{"compound": "BaMgZnGa₂", "space_group": "I4̄m2", "system": "uniaxial strain ∥ [110]: -1%", "method": "r2SCAN+D3(BJ)", "volume [Å³ per atom]": 23}
{"compound": "K4H2ClBr", "space_group": "P2/m", "system": "at 2 GPa", "method": "r2SCAN+D3(BJ)", "remark": "without LO-TO splitting", "top optical phonon [cm⁻¹]": 730}
{"compound": "Sn₃S₅Se", "space_group": "R3", "method": "DFT-LDA", "mean electron mass [electron masses]": 0.30}
{"compound": "HgZn4S3Se2", "space_group": "R3m", "method": "DFT (PBEsol)", "volume [Å³ per atom]": 22}
{"compound": "ordered SrS₀.₅Se₀.₅", "space_group": "R3m", "method": "HSE06 hybrid DFT", "theoretical smallest direct gap [eV]": 3.761}
{"compound": "Li₂PdAl", "space_group": "F4̄3m", "method": "DFT (PBEsol)", "resistivity at 300 K [μΩ cm]": 7}
{"compound": "Ni2CuAl2", "space_group": "P3m1", "method": "EAM (force field)", "bulk modulus [GPa]": 100}
{"compound": "WNbMoAl", "space_group": "P4mm", "method": "r2SCAN meta-GGA", "resistivity from phonons at 300 K (in the basal plane) [μΩ cm]": 40.27, "resistivity from phonons at 300 K (along c) [μΩ cm]": 40.78, "electron-phonon coupling constant λ": 0.625, "electrons' mean free path at 300 K [nm]": 3.347}
{"compound": "Ga₂SbB₂P₅", "space_group": "Cm", "method": "r2SCAN meta-GGA", "lowest optical phonon at the zone centre (negative if imaginary) [cm⁻¹]": 60.51}
{"compound": "MgLiAgTiSe₄", "space_group": "I4̄", "method": "HSE06 hybrid DFT", "hole mass (harmonic mean over directions) [m_e]": 1.152, "energy of mixing from MgAg2TiSe4 and MgLi2TiSe4 in the I-4 structure [meV/atom]": -3.411}
{"compound": "CaIrCoSi₂", "space_group": "I4̄m2", "method": "LAK", "theoretical band gap [eV]": 0.0}
{"compound": "LaScSb", "space_group": "P4/nmm", "method": "HSE06 hybrid DFT", "volume [Å³ per atom]": 28}
{"compound": "Ta₂VMnCo₂", "space_group": "C2/m", "method": "r2SCAN+rVV10", "remark": "doubtful", "energy of formation [eV per atom]": -0.2}
{"compound": "HfZrSnS₆", "space_group": "Cm", "method": "r2SCAN+D3(BJ)", "density [g/cm³]": 4.685, "mean distance to the nearest neighbour [Å]": 2.529, "lattice constant a [Å]": 19.11, "lattice constant b [Å]": 3.646, "lattice constant c [Å]": 5.908, "β of the conventional cell [°]": 90.74}
{"compound": "RuRh3Al4", "space_group": "Pmmm", "method": "SevenNet-l3i5 (machine-learned potential)", "remark": "without LO-TO splitting", "top optical phonon [cm⁻¹]": 324}
{"compound": "Mo2CoPt5", "space_group": "Amm2", "method": "r2SCAN meta-GGA", "theoretical band gap [eV]": 0.0}
{"compound": "Mg3Mn3Se4Te2", "space_group": "P3m1", "method": "HISS", "remark": "not the ground state", "largest spin moment on one atom [μB]": 4.638}
{"compound": "NaScBi₂O₆", "space_group": "R3", "method": "HSE06 hybrid DFT", "theoretical band gap [eV]": 1.9}
{"compound": "ZrTiSe₃Te", "space_group": "P3m1", "method": "DFT-LDA", "volume [Å³ per atom]": 23}
{"compound": "SrSb", "space_group": "P63/mmc", "method": "r2SCAN meta-GGA", "energy of formation [eV per atom]": -1.1}
{"compound": "ordered Sn₀.₂₅Ge₀.₃₇₅Si₀.₃₇₅", "space_group": "Cm", "method": "PET-OMat-S (machine-learned potential)", "volume [Å³ per atom]": 25}
{"compound": "CsAu₃Se₂", "space_group": "P3̄m1", "method": "r2SCAN meta-GGA", "volume [Å³ per atom]": 32, "lab value": "volume 29.64 Å³/atom (diffraction)"}
{"compound": "VGe", "space_group": "Cm", "system": "P = 3 GPa", "method": "HSE06 hybrid DFT", "density of states within about 0.2 eV of the Fermi level [states/eV per atom]": 0.382}
{"compound": "ordered Ga₀.₁₂₅Al₀.₈₇₅N", "space_group": "P3m1", "method": "SCAN", "volume [Å³ per atom]": 10}